Relaxed structures from a DFT study of Ce on Zr's site in PbZrO3 (Pbam)

They can include metastable forms and reference structures, such as a clean host or a free molecule. Learned potentials proposed many of the starting structures, and made any amorphous part.

A periodic cell (CeO48Pb16Zr15, charge +4), relaxed in r2SCAN with forces of up to 0.17 eV/Å left:
80
Lattice="-5.9157 0 8.2202 5.9157 0 8.2202 0 11.8259 0" pbc="T T T"
O 0.001 8.811 1.637
O 0.277 2.48 1.933
Ce 1.384 4.459 2.016
Zr -1.468 7.481 2.086
O -0.221 5.904 2.453
O -0.499 11.379 2.626
Pb -1.649 4.468 4.006
Pb 1.241 1.551 4.056
O -1.258 1.835 4.114
O -1.554 8.257 4.109
O 1.33 9.988 4.139
O 1.678 4.006 4.18
Pb 1.774 7.401 4.239
Pb -0.96 10.345 4.486
O -2.871 5.901 5.596
O -2.523 11.411 5.698
O 0.153 0.025 5.794
O 3.038 5.856 5.882
O 0.063 6.006 5.935
O 3.242 11.692 6.048
Zr -1.493 1.496 6.111
Zr -4.334 10.348 6.114
Zr 4.445 1.547 6.197
Zr 1.427 4.464 6.178
Zr -1.461 7.367 6.168
Zr 1.693 10.419 6.24
O -0.255 9.14 6.32
O 0.105 2.861 6.432
O -2.851 2.962 6.446
O -3.232 8.66 6.399
O 2.743 8.67 6.371
O 3.06 2.972 6.502
Pb 4.187 4.381 8.136
O -4.036 4.865 8.093
O -1.244 1.097 8.198
Pb -4.658 1.463 8.165
Pb 1.231 1.539 8.189
Pb -1.68 4.352 8.156
O -1.687 7.108 8.188
Pb 1.766 7.474 8.22
Pb -1.214 10.277 8.235
Pb 4.67 10.258 8.247
O 1.251 10.7 8.247
O -4.734 10.77 8.17
O 4.751 1.027 8.263
O 1.72 4.742 8.258
O 4.163 7.089 8.251
Pb -4.193 7.472 8.259
O -2.61 3.187 10.034
O 3.259 3.157 10.039
O -3.025 8.87 10.024
O 2.846 8.881 9.98
O 0.301 2.66 10.118
O -0.107 8.985 10.057
Zr -1.665 1.388 10.197
Zr 4.334 1.444 10.327
Zr 1.485 4.46 10.266
Zr -1.398 7.369 10.276
Zr -4.434 10.274 10.267
Zr 1.49 10.34 10.331
O -3.263 0.168 10.381
O -0.055 5.803 10.503
O -2.984 6.028 10.652
O -0.158 11.789 10.674
O 2.51 0.397 10.78
O 2.871 5.954 10.788
Pb 0.964 1.49 11.977
Pb -1.722 4.451 12.232
O -1.303 1.858 12.316
O 1.548 3.613 12.331
O -1.568 7.755 12.345
O 1.238 9.964 12.343
Pb 1.612 7.374 12.434
Pb -1.236 10.191 12.378
O 0.504 0.433 13.85
O 0.162 6.024 14.143
Zr 1.456 4.383 14.348
Zr -1.388 7.351 14.406
O -0.241 9.143 14.551
O 0.007 3.051 14.814

A periodic cell (CeO48Pb16Zr15, charge -4), relaxed in r2SCAN with forces of up to 0.17 eV/Å left:
80
Lattice="-5.9157 0 8.2202 5.9157 0 8.2202 0 11.8259 0" pbc="T T T"
Ce 1.298 4.335 1.865
O -0.081 8.891 1.888
Zr -1.411 7.367 2.107
O -0.184 11.665 2.157
O -0.004 6.032 2.637
O -0.072 2.761 2.686
O -2.015 1.658 4.119
Pb 1.66 7.241 4.064
O -1.775 7.809 4.096
O 1.406 10.105 4.105
O 1.855 4.074 4.202
Pb 1.467 1.687 4.34
Pb -1.429 4.185 4.267
Pb -1.208 10.335 4.292
O -2.887 5.884 5.736
O 2.926 6.023 5.731
O 0.084 0.099 5.805
O -0.064 2.944 5.853
O 0.073 5.939 5.944
O -2.586 11.419 6.019
O 3.101 11.658 6.046
Zr -1.42 7.331 6.138
Zr -1.527 1.416 6.16
Zr 4.425 1.464 6.16
O -0.262 9.064 6.233
Zr 1.552 10.38 6.172
Zr -4.393 10.522 6.227
O 2.768 2.684 6.338
Zr 1.631 4.475 6.262
O -3.287 8.619 6.284
O 2.785 8.752 6.444
O -2.919 2.999 6.452
Pb -4.528 1.655 7.992
O -4.02 5.062 8.067
O -1.214 1.318 8.192
O 4.681 1.254 8.193
O 0.987 4.143 8.208
Pb -1.593 4.439 8.157
O -1.72 7.153 8.17
O 4.361 7.177 8.21
Pb -4.203 7.625 8.238
O -4.68 10.309 8.224
O 1.177 10.591 8.189
Pb 4.252 4.538 8.275
Pb 1.829 7.541 8.342
Pb -1.177 10.332 8.332
Pb 1.429 1.681 8.37
Pb 4.72 10.29 8.422
O 3.049 3.033 9.825
O 0.054 8.795 9.92
O 2.905 8.871 9.914
O -2.972 8.878 10.031
O -2.495 3.253 10.056
O -3.104 0.142 10.197
O 2.763 0.137 10.242
O 2.906 5.918 10.193
Zr -1.494 1.426 10.286
Zr 4.424 1.458 10.26
Zr 1.453 4.444 10.254
O -0.136 5.746 10.314
Zr -1.411 7.405 10.283
Zr -4.377 10.409 10.325
Zr 1.507 10.384 10.305
O 0.318 2.588 10.365
O -0.219 11.578 10.468
O -2.964 6.044 10.692
Pb -1.774 4.436 12.078
O -1.658 1.694 12.307
Pb 1.425 1.696 12.315
O 1.663 4.084 12.279
O -1.456 7.772 12.297
O 1.449 10.045 12.326
Pb -1.27 10.363 12.528
Pb 1.711 7.565 12.588
O -0.053 11.774 13.96
O 0.074 6.023 14.204
O 0.092 2.88 14.394
Zr 1.453 4.517 14.371
Zr -1.427 7.427 14.354
O -0.197 9.062 14.433

A periodic cell (CeO48Pb16Zr15, charge +2), relaxed in HSE06 with forces of up to 0.13 eV/Å left:
80
Lattice="-5.9157 0 8.2202 5.9157 0 8.2202 0 11.8259 0" pbc="T T T"
O 0.232 2.648 1.802
O -0.252 9.157 1.92
O 0.581 6.505 2.139
Zr -1.444 7.453 2.063
O -0.478 5.526 2.16
O 0.064 11.812 2.497
Pb -1.149 10.338 3.976
Pb 1.151 1.295 4.137
O -1.308 1.782 4.114
Pb -1.889 4.327 4.118
O 1.866 4.438 4.128
O -1.593 7.684 4.125
O 1.381 9.98 4.123
Pb 1.792 7.598 4.301
O -2.986 5.97 5.812
O 0.042 11.818 5.801
O 2.988 0.004 5.952
Zr -1.509 1.476 6.15
O -0.029 5.877 6.144
Zr -4.304 10.35 6.129
O -2.923 0.017 6.156
Zr 4.414 1.428 6.181
Zr -4.453 4.428 6.193
Zr 1.437 4.478 6.151
O 2.952 5.958 6.245
Zr -1.402 7.39 6.173
Zr 1.574 10.392 6.186
O 0.213 2.838 6.348
O -2.731 3.107 6.338
O 3.216 3.11 6.278
O 2.827 8.751 6.313
O -3.028 8.793 6.397
O -0.092 8.947 6.433
Pb -4.715 1.352 8.095
Pb 4.095 4.427 8.121
Pb -1.565 4.452 8.095
Pb 1.886 7.402 8.101
Pb -4.168 7.452 8.098
Pb -1.131 10.372 8.098
O 4.743 1.108 8.214
O -1.107 1.174 8.223
Pb 1.241 1.64 8.213
O 1.712 4.53 8.243
O -3.985 4.85 8.201
O 4.3 7.258 8.235
Pb 4.75 10.208 8.192
O -4.71 10.595 8.225
O 1.218 10.688 8.219
O -1.819 7.008 8.274
O 0.299 2.721 10.132
O -2.55 3.19 10.111
O -3.182 8.583 10.134
O 2.853 8.796 10.071
O -0.098 8.975 10.061
O 3.207 3.12 10.159
Ce -4.441 4.27 10.244
Zr -1.319 7.508 10.246
Zr -1.485 1.42 10.264
Zr 4.382 1.468 10.269
Zr 1.381 4.494 10.281
O -0.213 5.777 10.328
Zr -4.337 10.322 10.275
Zr 1.594 10.374 10.272
O -2.942 11.821 10.388
O 2.999 11.818 10.414
O 2.799 6.025 10.56
O 0.006 11.797 10.679
Pb 1.198 1.524 12.215
O -1.262 1.834 12.338
O 1.596 4.141 12.344
Pb 1.872 7.349 12.347
O -1.744 7.399 12.272
O 1.403 10.066 12.327
Pb -1.052 10.439 12.422
Pb -1.618 4.229 12.519
O 0.026 11.812 14.052
O -0.009 5.84 14.303
Zr -1.356 7.339 14.355
O -0.115 8.964 14.493
O 0.201 2.829 14.642

A periodic cell (CeO48Pb16Zr15), relaxed in HSE06:
80
Lattice="-5.9157 0 8.2202 5.9157 0 8.2202 0 11.8259 0" pbc="T T T"
O -0.149 8.965 1.796
O 0.22 2.641 1.869
Ce 1.408 4.455 2.043
Zr -1.454 7.431 2.068
O -0.163 5.904 2.281
O -0.074 11.739 2.413
Pb 1.124 1.42 4.031
Pb -1.838 4.482 4.009
O -1.338 1.759 4.11
O -1.659 7.774 4.117
O 1.334 10.028 4.115
O 1.71 3.997 4.194
Pb 1.856 7.432 4.209
Pb -1.142 10.377 4.176
O -2.926 5.902 5.733
O 2.987 5.897 5.808
O 0.011 11.821 5.821
O 0.039 5.939 6.022
O 2.984 11.8 6.037
O -2.924 11.79 6.056
Zr -1.539 1.467 6.153
Zr 4.373 1.464 6.157
Zr 1.411 4.433 6.18
Zr -1.408 7.365 6.15
Zr -4.368 10.374 6.153
Zr 1.548 10.378 6.169
O 0.145 2.853 6.439
O -2.803 3.048 6.408
O -3.163 8.723 6.396
O 2.746 8.711 6.36
O -0.201 9.012 6.369
O 3.137 3.068 6.46
Pb -1.74 4.353 8.14
O -4.074 4.838 8.124
O -1.167 1.133 8.22
O 4.724 1.143 8.217
Pb -4.744 1.459 8.162
Pb 1.176 1.521 8.211
Pb 4.116 4.354 8.209
O 1.793 4.751 8.232
O -1.772 7.096 8.212
O 4.128 7.095 8.219
Pb -4.119 7.508 8.205
Pb 1.78 7.471 8.219
Pb -1.18 10.269 8.207
Pb 4.745 10.284 8.232
O 1.177 10.645 8.216
O -4.737 10.663 8.216
O -2.661 3.11 9.973
O -3.108 8.778 10.035
O 2.771 8.768 10.027
O -0.166 8.984 10.043
O 0.246 2.765 10.074
O 3.191 3.122 10.063
Zr -1.546 1.433 10.265
Zr 4.35 1.43 10.274
Zr 1.395 4.457 10.273
Zr -1.412 7.39 10.281
Zr -4.387 10.346 10.287
Zr 1.516 10.356 10.282
O 2.879 0.036 10.402
O -3.043 0.062 10.394
O -0.042 5.877 10.397
O -0.041 11.795 10.64
O 2.897 5.943 10.664
O -2.945 5.976 10.721
Pb 1.113 1.481 12.257
O -1.346 1.806 12.326
O 1.625 4.083 12.309
O -1.609 7.761 12.347
O 1.315 10.025 12.337
Pb -1.799 4.458 12.362
Pb 1.818 7.365 12.368
Pb -1.126 10.345 12.384
O 0.019 0.016 14.05
O 0.03 5.934 14.222
Zr 1.421 4.431 14.351
Zr -1.393 7.369 14.396
O 0.156 2.852 14.61
O -0.198 9.02 14.611

A periodic cell (CeO48Pb16Zr15, charge -1, net moment 1 μB), relaxed in HSE06 with forces of up to 0.15 eV/Å left:
80
Lattice="-5.9157 0 8.2202 5.9157 0 8.2202 0 11.8259 0" pbc="T T T"
O -0.043 2.755 1.571
O -0.341 9.195 1.941
Ce 1.365 4.431 2.09
Zr -1.449 7.424 2.065
O 0.196 6.369 2.265
O 0.109 0.081 2.412
Pb 1.809 7.458 3.97
Pb -1.164 10.291 4.033
O -1.332 1.771 4.116
O -1.647 7.814 4.124
O 1.319 10.026 4.109
Pb 1.161 1.333 4.202
Pb -1.858 4.481 4.171
O 1.802 3.975 4.3
O -2.88 5.89 5.711
O 0.059 0.053 5.829
O 3.053 5.868 5.885
O 0.026 5.933 6.027
O 2.938 11.819 5.98
O -2.936 11.799 6.061
Zr -1.538 1.435 6.168
Zr 4.359 1.422 6.178
Zr 1.414 4.457 6.217
Zr -1.404 7.384 6.166
Zr -4.375 10.347 6.168
Zr 1.532 10.331 6.163
O -3.169 8.701 6.326
O -2.771 3.068 6.404
O 2.791 8.752 6.365
O -0.195 9.021 6.351
O 0.151 2.862 6.487
O 3.14 3.018 6.578
O -4.031 4.947 8.079
O 4.691 0.974 8.19
O -1.159 1.065 8.217
Pb -4.78 1.492 8.207
Pb -1.755 4.291 8.2
O -1.77 7.194 8.226
O 4.169 7.214 8.229
Pb -4.17 7.442 8.218
Pb 1.795 7.443 8.195
Pb -1.205 10.3 8.208
Pb 4.668 10.291 8.213
O -4.733 10.559 8.225
O 1.168 10.586 8.213
Pb 1.181 1.55 8.253
Pb 4.13 4.287 8.259
O 1.797 4.809 8.258
O -2.768 2.926 9.817
O 0.124 2.91 9.994
O 3.047 2.979 9.966
O 2.646 8.66 10.098
O -0.291 9.128 10.131
O -3.248 8.646 10.172
Zr -1.523 1.427 10.286
Zr 4.369 1.432 10.296
Zr 1.428 4.446 10.288
Zr -1.37 7.359 10.274
Zr -4.388 10.373 10.269
Zr 1.524 10.366 10.27
O 0.158 6.042 10.394
O -2.87 11.721 10.399
O 3.072 11.661 10.379
O 0.131 0.103 10.604
O 3.099 5.828 10.635
O -2.738 5.904 10.771
O -1.33 1.788 12.338
O 1.694 4.097 12.325
O -1.537 7.796 12.341
O 1.333 10.03 12.33
Pb -1.138 10.226 12.315
Pb 1.104 1.413 12.381
Pb 1.822 7.442 12.352
Pb -1.812 4.501 12.455
O 0.068 0.057 14.057
O 0.064 5.974 14.221
Zr 1.412 4.462 14.38
Zr -1.407 7.389 14.385
O -0.194 9.044 14.54
O 0.149 2.875 14.66

A periodic cell (CeO48Pb16Zr15, charge -2, net moment 2 μB), relaxed in HSE06 with forces of up to 0.15 eV/Å left:
80
Lattice="-5.9157 0 8.2202 5.9157 0 8.2202 0 11.8259 0" pbc="T T T"
O -0.299 9.131 1.815
O 0.23 2.468 1.854
Ce 1.276 4.483 2.026
Zr -1.444 7.434 2.069
O 0.253 6.479 2.403
O -0.056 11.744 2.497
Pb -1.772 4.4 3.927
Pb 1.141 1.42 3.97
Pb 1.752 7.406 4.02
O -1.36 1.788 4.115
O -1.667 7.8 4.118
O 1.313 10 4.116
Pb -1.179 10.38 4.096
O 1.715 3.99 4.24
O -2.931 5.923 5.719
O 0.008 0 5.842
O 3.025 5.871 5.829
O 0.043 5.931 6.013
O -2.941 11.797 6.034
O 3.004 11.756 6.021
Zr -1.409 7.342 6.139
Zr 1.541 10.36 6.148
Zr -1.536 1.457 6.152
Zr 4.34 1.476 6.167
Zr 1.435 4.427 6.197
Zr -4.373 10.351 6.157
O -3.147 8.737 6.37
O 2.81 8.758 6.45
O -0.173 8.975 6.4
O 0.107 2.878 6.508
O -2.847 3.005 6.479
O 3.03 2.951 6.483
Pb -4.722 1.455 8.143
O -4.057 4.934 8.069
O -1.187 1.087 8.218
O 4.701 1.079 8.206
Pb 1.175 1.547 8.194
Pb -1.774 4.308 8.18
O -1.788 7.148 8.213
O 4.167 7.055 8.233
Pb -4.15 7.449 8.17
Pb 1.777 7.475 8.189
Pb -1.18 10.255 8.158
Pb 4.663 10.286 8.179
O 1.17 10.636 8.21
O -4.736 10.654 8.215
Pb 4.186 4.465 8.296
O 1.835 4.784 8.253
O -2.699 3.042 9.927
O 0.165 2.835 9.999
O 2.73 8.74 10.002
O -0.224 9.052 10.044
O 3.098 3.038 10.069
O -3.195 8.713 10.128
Zr -1.555 1.425 10.257
Zr 4.348 1.423 10.254
Zr 1.385 4.441 10.271
Zr -1.407 7.379 10.28
Zr -4.426 10.338 10.269
Zr 1.505 10.35 10.268
O -3.044 0.03 10.405
O 0.029 5.946 10.373
O 2.976 11.74 10.428
O 0.025 0.027 10.634
O 2.956 5.923 10.666
O -2.829 5.961 10.784
Pb 1.083 1.427 12.322
O -1.346 1.781 12.323
O 1.599 4.093 12.297
Pb -1.859 4.466 12.328
O -1.477 7.794 12.345
O 1.306 10.014 12.33
Pb 1.821 7.333 12.365
Pb -1.123 10.289 12.384
O 0.042 0.03 14.036
O 0.069 5.969 14.233
Zr 1.434 4.435 14.336
Zr -1.415 7.357 14.358
O 0.131 2.868 14.634
O -0.202 9.031 14.602

A periodic cell (CeO48Pb16Zr15, charge -3, net moment 1 μB), relaxed in HSE06 with forces of up to 0.15 eV/Å left:
80
Lattice="-5.9157 0 8.2202 5.9157 0 8.2202 0 11.8259 0" pbc="T T T"
O -0.069 2.776 1.588
O 0.288 6.417 1.942
O -0.266 9.18 1.933
Ce 1.459 4.332 2.212
O 0.073 0.075 2.393
Pb 1.338 7.205 3.987
Pb -1.165 10.186 3.96
O -1.341 1.759 4.104
O -1.186 7.593 4.125
O 1.229 10.129 4.113
Pb 1.173 1.221 4.165
Pb -1.793 4.412 4.151
O 0.659 4.901 4.302
O -2.744 5.803 5.834
O 2.933 0.016 5.934
O 0.093 0.093 5.851
O 3.067 5.892 5.94
O -2.938 11.8 6.024
Zr -1.537 1.415 6.148
Zr 1.474 4.426 6.083
O -3.128 8.72 6.078
O 2.925 8.835 6.138
Zr 4.368 1.408 6.18
Zr -1.456 7.369 6.198
Zr -4.358 10.347 6.191
Zr 1.554 10.282 6.156
O 0.147 2.897 6.422
O -2.818 3.025 6.406
O -0.164 9.046 6.426
O 0.185 6.154 6.511
O 3.111 2.989 6.561
Pb -1.772 4.301 8.119
O -4.049 4.897 8.105
O 4.665 0.987 8.182
O -1.148 1.081 8.194
Pb -4.796 1.505 8.225
Pb 1.183 1.543 8.18
O 1.796 4.766 8.229
Pb 1.446 7.104 8.194
Pb -4.406 7.203 8.233
O 4.31 7.402 8.204
Pb -1.166 10.185 8.217
Pb 4.699 10.152 8.205
O -4.662 10.554 8.228
O 1.276 10.624 8.207
Pb 4.111 4.266 8.315
O -1.784 7.312 8.252
O -2.718 2.902 9.765
O 0.152 2.882 9.995
O 3.019 2.957 9.966
O -0.171 9.069 9.995
O 0.234 6.117 10.123
Zr 4.407 7.384 10.249
Zr 1.533 10.331 10.249
Zr -1.509 1.397 10.254
Zr 4.359 1.4 10.283
Zr 1.401 4.426 10.298
Zr -1.446 7.386 10.303
O -3.075 8.776 10.316
Zr -4.341 10.322 10.278
O 2.801 8.741 10.401
O 3.011 11.71 10.447
O -2.937 11.804 10.435
O 3.175 5.771 10.478
O 0.13 0.069 10.591
O -2.767 5.968 10.779
Pb 1.093 1.387 12.325
O -1.276 1.762 12.327
O 1.648 4.187 12.314
O -1.039 7.772 12.339
O 1.202 9.986 12.337
Pb 1.527 7.563 12.395
Pb -1.191 10.171 12.424
Pb -1.864 4.341 12.452
O 0.091 0.069 14.06
Zr 1.391 4.462 14.34
Zr -1.458 7.369 14.364
O 0.276 6.181 14.461
O -0.186 9.109 14.57
O 0.142 2.898 14.707

A periodic cell (CeO48Pb16Zr15, charge -4, net moment 2 μB), relaxed in HSE06 with forces of up to 0.11 eV/Å left:
80
Lattice="-5.9157 0 8.2202 5.9157 0 8.2202 0 11.8259 0" pbc="T T T"
O -0.088 2.804 1.485
O -0.303 9.135 1.926
O 0.241 6.369 2.023
Zr -1.451 7.4 2.045
Zr -1.483 1.408 2.094
Ce 1.459 4.397 2.125
O 0.022 11.804 2.339
Pb 1.763 7.48 3.931
Pb -1.084 10.376 4.024
O -1.432 1.753 4.125
O -1.552 7.663 4.12
O 1.293 9.995 4.104
Pb 1.753 1.979 4.192
Pb -1.786 4.334 4.159
O 0.622 4.256 4.308
O 3.04 5.815 5.845
O -2.843 5.853 5.79
O -0.026 11.737 5.922
Zr -1.442 1.408 6.149
Zr 1.54 10.355 6.147
O 3.061 11.702 6.058
O -2.928 11.801 6.096
Zr 4.399 1.395 6.243
Zr 1.453 4.425 6.153
Zr -1.382 7.362 6.193
O -3.167 8.701 6.191
Zr -4.357 10.357 6.179
O 0.134 6.045 6.325
O 2.736 8.69 6.275
O -2.793 3.031 6.4
O -0.163 8.976 6.378
O 0.072 2.897 6.702
O 3.155 2.984 6.706
Pb -1.704 4.292 8.08
O -4.066 4.939 8.081
Pb 1.696 7.331 8.133
Pb -1.175 10.323 8.142
O 4.69 0.93 8.203
O -1.13 0.974 8.232
Pb -4.699 1.555 8.191
Pb -4.274 7.317 8.24
O -1.819 7.279 8.245
O 4.138 7.274 8.195
Pb 4.68 10.271 8.241
O -4.702 10.502 8.219
O 1.224 10.535 8.22
Pb 1.227 1.591 8.315
O 1.776 4.803 8.252
Pb 4.142 4.29 8.353
O -2.742 2.864 9.563
O 0.107 2.919 10
O 3.026 2.96 9.987
O -0.288 9.146 10.138
Zr -1.522 1.41 10.237
O -3.271 8.638 10.244
O 2.697 8.687 10.209
Zr 1.407 4.493 10.295
O 0.191 6.122 10.254
Zr -1.387 7.383 10.269
Zr 1.533 10.348 10.266
Zr -4.384 10.394 10.272
O -2.828 11.677 10.331
O 3.033 11.706 10.398
O 3.104 5.807 10.541
O 0.165 0.135 10.578
O -2.723 5.909 10.778
Pb 1.125 1.416 12.348
O -1.317 1.689 12.348
O 1.572 4.144 12.32
O -1.526 7.818 12.335
O 1.289 10.053 12.339
Pb -1.814 4.338 12.424
Pb 1.903 7.487 12.403
Pb -1.131 10.2 12.358
O 0.121 0.082 14.089
Zr 1.396 4.493 14.357
O 0.166 6.118 14.381
Zr -1.441 7.375 14.358
O -0.251 9.087 14.516
O 0.155 2.877 14.7

A periodic cell (CeO48Pb16Zr15, charge +1, net moment 1 μB), relaxed in HSE06:
80
Lattice="-5.9157 0 8.2202 5.9157 0 8.2202 0 11.8259 0" pbc="T T T"
O 0.257 2.637 1.834
O -0.129 8.93 1.823
Ce 1.397 4.462 2.032
Zr -1.472 7.444 2.091
O -0.344 5.748 2.439
O -0.09 11.771 2.469
Pb -1.942 4.454 3.849
Pb 1.167 1.435 4.027
O -1.34 1.992 4.115
O -1.668 7.8 4.128
O 1.347 10.021 4.121
O 1.715 4.015 4.188
Pb -1.159 10.361 4.202
Pb 1.86 7.439 4.257
O -2.781 5.749 5.629
O 0.023 0.037 5.781
O 3.034 5.875 5.836
O 0.118 5.999 6.048
O -2.887 11.763 6.015
O 3.002 11.783 6.033
Zr -1.37 7.369 6.144
Zr -1.533 1.487 6.16
Zr 4.375 1.464 6.151
Zr 1.417 4.432 6.178
Zr -4.36 10.376 6.154
Zr 1.55 10.386 6.165
O -3.209 8.649 6.355
O 2.745 8.703 6.36
O -0.21 9.031 6.359
O 0.126 2.884 6.474
O -2.867 2.982 6.487
O 3.116 3.047 6.46
Pb -4.714 1.456 8.14
Pb -1.748 4.36 8.124
O -4.085 4.883 8.101
O -1.172 1.125 8.212
O 4.701 1.156 8.227
Pb 1.177 1.523 8.193
Pb 4.125 4.363 8.177
O 1.798 4.742 8.24
O -1.788 7.106 8.192
O 4.162 7.093 8.235
Pb -4.126 7.522 8.218
Pb 1.786 7.469 8.204
Pb -1.176 10.276 8.246
Pb 4.748 10.261 8.201
O -4.735 10.641 8.221
O 1.185 10.649 8.216
O -2.662 3.123 9.98
O -3.08 8.816 10.033
O 2.787 8.763 10.048
O -0.14 8.965 10.039
O 0.25 2.75 10.065
O 3.247 3.194 10.119
Zr 1.34 4.466 10.246
Zr -1.551 1.432 10.263
Zr 4.381 1.428 10.254
Zr -1.43 7.402 10.276
Zr -4.389 10.344 10.301
Zr 1.525 10.363 10.281
O -3.069 0.084 10.391
O 2.877 0.07 10.444
O -0.092 5.855 10.388
O -0.05 11.778 10.623
O 2.846 5.946 10.689
O -2.99 6.003 10.688
Pb 1.132 1.453 12.228
O -1.352 1.799 12.321
O 1.634 4.037 12.29
Pb -1.808 4.445 12.324
O -1.601 7.746 12.348
O 1.321 10.02 12.337
Pb 1.796 7.416 12.395
Pb -1.131 10.329 12.401
O 0.037 0.017 14.072
O 0.114 5.973 14.208
Zr 1.424 4.39 14.344
Zr -1.368 7.346 14.398
O 0.13 2.87 14.616
O -0.212 9.034 14.595

A periodic cell (CeO48Pb16Zr15, charge +4), relaxed in HSE06 with forces of up to 0.16 eV/Å left:
80
Lattice="-5.9157 0 8.2202 5.9157 0 8.2202 0 11.8259 0" pbc="T T T"
O -0.241 9.078 1.782
Ce 1.426 4.572 2.044
Zr 1.5 10.394 2.095
O -0.105 5.97 2.206
O -0.009 0.056 2.482
Pb -1.849 4.454 4.039
O -1.326 1.824 4.114
O 1.564 4.021 4.134
O -1.624 7.782 4.102
O 1.283 10.047 4.135
Pb 1.142 1.313 4.221
Pb 1.845 7.542 4.155
Pb -1.146 10.264 4.152
O 2.93 5.93 5.816
O -2.995 5.986 5.762
O -0.088 11.816 5.853
O 2.827 0.103 6.101
Zr 4.278 1.453 6.123
Zr 1.397 4.454 6.143
Zr -1.437 7.402 6.132
Zr -1.525 1.55 6.184
O -0.08 5.856 6.165
Zr 1.501 10.344 6.22
O 2.792 8.768 6.348
O -0.176 9.001 6.336
O -3.254 0.315 6.356
O -2.709 3.205 6.406
O 3.211 3.159 6.393
O 0.176 2.816 6.467
O -3.065 8.884 6.458
Pb -4.819 1.16 7.66
Pb -1.654 4.518 8.04
O -1.163 1.113 8.239
Pb 1.159 1.51 8.224
Pb 4.103 4.336 8.24
O 1.81 4.715 8.238
O -4.077 4.965 8.151
O -1.776 7.127 8.228
O 4.104 7.111 8.21
Pb 1.751 7.387 8.175
Pb -4.141 7.524 8.207
Pb 4.679 10.25 8.185
Pb -1.258 10.303 8.156
O 1.136 10.612 8.235
O 4.9 1.38 8.314
O -4.755 10.897 8.274
O -4.326 2.27 9.508
O -3.017 2.776 9.745
O 0.118 2.84 10.111
O 3.242 3.097 10.124
O -3.218 8.718 10.131
O 2.677 8.686 10.069
O -0.296 9.091 10.185
Zr -1.458 1.327 10.291
Zr 4.277 1.307 10.335
Zr 1.397 4.449 10.274
Zr -1.422 7.368 10.268
Zr 4.441 7.443 10.265
Zr 1.481 10.315 10.263
O 0.068 5.985 10.419
O 2.912 11.786 10.353
O -2.842 11.675 10.521
O 0.014 0.006 10.618
O -2.845 5.856 10.68
O 2.926 5.926 10.665
Pb -1.275 10.263 12.132
Pb 1.77 7.324 12.192
Pb 1.116 1.599 12.306
O 1.622 4.09 12.327
O -1.339 1.797 12.36
O -1.647 7.757 12.35
O 1.344 10.102 12.351
Pb -1.715 4.55 12.539
O -0.107 5.818 14.176
O -0.068 0.024 14.266
Zr 1.459 10.273 14.306
Zr 1.47 4.52 14.383
Zr -1.426 7.375 14.404
O 0.374 2.716 14.595
O -0.1 8.963 14.732

A periodic cell (CeO48Pb16Zr15, charge +1, net moment 1 μB), relaxed in HSE06:
80
Lattice="-5.9157 0 8.2202 5.9157 0 8.2202 0 11.8259 0" pbc="T T T"
O 0.258 2.616 1.807
O -0.205 9.124 1.893
Ce 1.376 4.363 2.032
O -0.681 5.311 2.116
Zr -1.266 7.325 2.081
O 0.862 6.671 2.166
O 0.019 11.799 2.505
Pb -1.112 10.284 4.014
Pb 1.157 1.294 4.095
O -1.326 1.808 4.114
Pb -1.853 4.286 4.087
O 1.82 4.444 4.142
O -1.536 7.634 4.109
O 1.367 9.97 4.117
Pb 1.729 7.493 4.388
O -2.971 5.973 5.814
O 0.04 11.817 5.802
O 3.005 11.801 5.923
O -2.916 0.003 6.147
Zr -1.512 1.469 6.148
O 0.007 5.906 6.12
Zr -4.306 10.343 6.141
Zr 4.399 1.435 6.176
Zr 1.43 4.466 6.184
O 2.993 5.919 6.194
Zr -1.405 7.365 6.204
Zr 1.583 10.365 6.185
O 3.163 3.066 6.25
O -3.014 8.804 6.341
O 0.179 2.85 6.372
O -2.776 3.068 6.38
O 2.854 8.768 6.359
O -0.114 8.964 6.408
Pb -4.716 1.389 8.1
Pb -1.624 4.397 8.141
Pb -1.13 10.37 8.101
O 4.721 1.137 8.206
O -1.129 1.175 8.227
Pb 1.218 1.624 8.222
Pb 4.111 4.395 8.184
O -4.021 4.875 8.185
O 4.353 7.241 8.24
Pb -4.183 7.448 8.151
Pb 4.728 10.147 8.233
O -4.712 10.618 8.216
O 1.222 10.686 8.215
O 1.726 4.529 8.252
O -1.826 7.001 8.28
Pb 1.953 7.432 8.311
O -3.063 8.732 10.042
O 2.926 8.84 10.043
O -0.023 8.921 10.041
O 0.29 2.73 10.117
O -2.574 3.227 10.097
O 3.212 3.13 10.164
Zr -1.317 7.52 10.249
Zr -1.516 1.453 10.269
Zr 4.388 1.454 10.264
Zr 1.365 4.501 10.288
O -0.232 5.768 10.325
Zr -4.33 10.321 10.267
Zr 1.608 10.366 10.278
O 2.948 0.044 10.41
O -3.01 0.074 10.409
O 2.752 6.103 10.471
O -0.021 11.794 10.663
Pb 1.175 1.484 12.205
O -1.28 1.837 12.327
O 1.612 4.168 12.327
O -1.777 7.399 12.255
Pb 1.925 7.369 12.344
O 1.405 10.08 12.321
Pb -1.066 10.435 12.449
Pb -1.684 4.254 12.536
O 0.033 0.009 14.014
O 0.02 5.879 14.258
Zr -1.372 7.335 14.348
Zr 1.461 4.439 14.392
O -0.136 8.989 14.472
O 0.17 2.861 14.626
